First-principles data

When tetragonal TaNi (P4/nmm, tetragonal) is calculated with PET-OMat-S (machine-learned potential) (remark: without LO-TO splitting), the top optical phonon is 233 cm⁻¹. When rhombohedral Sc5C (R-3m, rhombohedral) is calculated with HSE06 (remark: without LO-TO splitting), the top optical phonon is 515 cm⁻¹. We ran r2SCAN on orthorhombic Ga2Al3N5 (Imm2, orthorhombic) (remark: without LO-TO splitting) and found that its top optical phonon is 788 cm⁻¹. When orthorhombic Sr2CdO3 (Imm2, orthorhombic) (+2.4% biaxial strain parallel to (001)) is calculated with HSE06 (remark: without LO-TO splitting), the top optical phonon is 463 cm⁻¹. We ran PBEsol on monoclinic Ag2In2Se3S (Pm, monoclinic) (+2% strain along the [010] axis, no transverse cell relaxation) (remark: without LO-TO splitting) and found that its top optical phonon is 325 cm⁻¹. We ran MACE-MPA-0 (machine-learned potential) on HgZn3Se2Te2 (R3m) (remark: without LO-TO splitting) and found that its top optical phonon is 203 cm⁻¹. We ran BEEF-vdW on 1T-niobium(IV) selenide ([11-20], [0001] shear strain component = +1.8%) (remark: without LO-TO splitting) and found that its top optical phonon is 297 cm⁻¹. We ran PBEsol on tetragonal CaAg2Cu4 (I4/mmm, tetragonal) (remark: without LO-TO splitting) and found that its top optical phonon is 264 cm⁻¹. We ran PBEsol on monoclinic Pd4AuSn (C2/m, monoclinic) (-0.75% axial strain in the [001] direction) (remark: without LO-TO splitting) and found that its top optical phonon is 205 cm⁻¹. When monoclinic Fe2Sb2O7 (C2/m, monoclinic) is calculated with PBEsol (remark: not the ground state; without LO-TO splitting), the top optical phonon is 802 cm⁻¹. We ran PBEsol on orthorhombic IrNi (Pmmn, orthorhombic) (remark: without LO-TO splitting) and found that its top optical phonon is 262 cm⁻¹. When In2S3 (beta, I41/amd) is measured, the highest zone-centre phonon is 368 cm⁻¹ (300 K, Raman). When orthorhombic In2S3 (diindium trisulfide) (Imm2, orthorhombic) is calculated with PBEsol (remark: without LO-TO splitting), the top optical phonon is 347 cm⁻¹. We ran PET-OMat-S (machine-learned potential) on tetragonal Sr2RhAuN (P4/mmm, tetragonal) (remark: without LO-TO splitting) and found that its top optical phonon is 738 cm⁻¹. We ran r2SCAN on tetragonal K3InI4 (I4/mmm, tetragonal) (+3% strain along the [100] axis, no transverse cell relaxation) (remark: without LO-TO splitting) and found that its top optical phonon is 110 cm⁻¹. We ran PET-MAD-S 1.6+D3(BJ) (machine-learned potential) on monoclinic BClBrI (P21/m, monoclinic) (remark: without LO-TO splitting) and found that its top optical phonon is 873 cm⁻¹. When tetragonal Au4Ag2ZnCd (I4/mmm, tetragonal) is calculated with PET-MAD-S 1.6 (machine-learned potential) (remark: without LO-TO splitting), the top optical phonon is 167 cm⁻¹. We ran MACE-MPA-0 (machine-learned potential) on tetragonal SrW2Si2C (P4/mmm, tetragonal) (remark: without LO-TO splitting) and found that its top optical phonon is 493 cm⁻¹. We ran HSE06 on rhombohedral Nb2AuC (R-3m, rhombohedral) (+1% biaxial strain parallel to (10-10)) (remark: without LO-TO splitting) and found that its top optical phonon is 670 cm⁻¹. When cubic Hg3ZnS4 (P-43m, cubic) is calculated with r2SCAN (remark: without LO-TO splitting), the top optical phonon is 293 cm⁻¹. Measurements on Cu2ZnSnS4 (I-4) find a highest zone-centre phonon of 352 cm⁻¹ (single crystal, polarised Raman scattering). We ran N12 on stannite-type copper zinc tin sulphide (remark: without LO-TO splitting) and found that its top optical phonon is 351 cm⁻¹. When tetragonal Sr3PbSe4 (P4/mmm, tetragonal) is calculated with SevenNet-0 (machine-learned potential) (remark: without LO-TO splitting), the top optical phonon is 140 cm⁻¹. When NaAlSi (P-6m2) is calculated with optB88-vdW (remark: without LO-TO splitting), the top optical phonon is 454 cm⁻¹. When tetragonal La2NiP2 (I4/mmm, tetragonal) (+3% biaxial strain parallel to (100)) is calculated with CHGNet 0.3.0 (machine-learned potential) (remark: without LO-TO splitting), the top optical phonon is 320 cm⁻¹. We ran HSE06 on tetragonal MgMoPd6 (P4/mmm, tetragonal) (remark: without LO-TO splitting) and found that its top optical phonon is 251 cm⁻¹.